Zr4FeN2 (#63), compare: mixture | DFT (PBEsol) | V_PBEsol: 14.58 Å3/atom | formation energy calculated with the PBEsol functional: -1.213 eV atom⁻¹ | maximum local magnetic moment (PBEsol): 0.00 μB
MgNb2O6 (#60), compare: mixture | DFT (PBEsol) | V_PBEsol: 11.30 Å3/atom | formation energy calculated with the PBEsol functional: -2.794 eV atom⁻¹ [lab value: volume = 11.31 Å³/atom (diffraction), formation enthalpy = -2576 kJ/mol (powder, DSC heat of reaction of MgO with Nb2O5)]